DFT results

Within CHGNet 0.3.0 (machine-learned potential), cubic lead(II) zirconate [Pm-3m] is found to have a volume of 14.9 Å3/atom. When PbZrO3 (Pbam) is measured, the volume is 14.25 Å³/atom (300 K, diffraction). Na2CdGe [F-43m] (on the lattice of Na2CdPb) was studied in DFT (LDA), where its bulk modulus B_0 equals 20 GPa. 3R-copper scandium oxide was studied in PET-OMat-S (machine-learned potential), where its minimum optical phonon frequency ω_min at the Γ point (imaginary modes negative) equals 130.6 cm⁻¹. Within PET-OMat-S (machine-learned potential), Ir2GeSi2 [I4/mmm] (+2.25% biaxial strain in the (001) plane) is found to have a volume of 16.6 Å3/atom. Within PBEsol+D4, Al2PAs [P3m1] is found to have a computed E_gap of 1.23 eV. Within MACE-MPA-0+D3(BJ) (machine-learned potential), In3AlSb2As2 [C2] (+0.8% biaxial strain in the (100) plane) is found to have an energy relative to the unstrained structure of 0.615 meV per atom and a direction-averaged in-plane stress σ_ip (positive for tension) of 0.408 GPa. gallium vanadium telluride (GaVTe4) [P-6m2] was studied in r2SCAN+rVV10, where its magnetization M equals 0.23 Bohr magnetons per atom. Within DFT (PBEsol), a 2D sheet of stannous sulfide (SnS) (on the lattice of SnSe) is found to have a mean NN distance of 2.548 Å, a z_max − z_min of the atomic positions of 2.723 Å and an average of the 5 shortest interatomic distances from the S site of 2.918 Å.